15R-ZnS was studied in r2SCAN+rVV10, where its B_0 equals 81 GPa. Experimentally, ZnS (sphalerite, F-43m) has a bulk modulus of 76.9 GPa. monoclinic MnI2·2H2O [C2/m] was studied in r²SCAN (remark: the magnetic order is undecided), where its magnetic moment per atom equals 0.56 μB per atom. monoclinic Hg3ZrTe2Cl6 [P2_1/c] was studied in r2SCAN+rVV10, where its G equals 9 GPa and its elastic modulus equals 23 GPa. A (131) slab of orthorhombic W3B2 [Cmmm] was studied in r²SCAN, where its vacuum work function equals 4.43 eV. Within r2SCANh, tetragonal Tl2HgSiSe4 [I-42m] is found to have an ε(0) of 28.3. Within r²SCAN, tetragonal SmMn4Al8 [I4/mmm] is found to have a formation enthalpy of -0.36 eV atom⁻¹. A (0001) slab of ilmenite-type CuVO3 [R-3] was studied in r2SCAN+U, where its ionization potential (IP) equals 5.26 eV. D03 Ta3W [Fm-3m] was studied in r²SCAN, where its G equals 75 GPa and its elastic modulus equals 202 GPa. CuAlTeS [Cc] was studied in r2SCANh, where its optical permittivity ε_opt equals 6.89, its min ω_opt(Γ) equals 72 cm-1 and its highest phonon frequency at Γ with the non-analytical term correction equals 459 cm-1. cubic Li3VSe4 [P-43m] was studied in evGW0, where its theoretical band gap equals 3.80 eV. Within r2SCAN+U, orthorhombic Nd2NiO4 [Cmce] (remark: 4f moments left out) is found to have a largest site-resolved magnetic moment of 1.61 μ_B, a volume magnetization μ_0M of 0.00 T and an energy of the lowest non-ferromagnetic order relative to the ferromagnetic state of -120 meV per magnetic atom. Measurements on Nd2NiO4 (P42/ncm) find an ordered moment of 3.2 μB (for Nd, at 1.5 K, by neutron diffraction, on a polycrystal). Within Boltzmann equation in r2SCAN, tetragonal CrTaO4 [I4_1md] is found to have a wave-like tunneling fraction of the lattice thermal conductivity at room temperature from the Boltzmann transport equation with r2SCAN of 2.54 % and a r2SCAN average phonon linewidth-to-frequency ratio at room temperature of 1.2 %.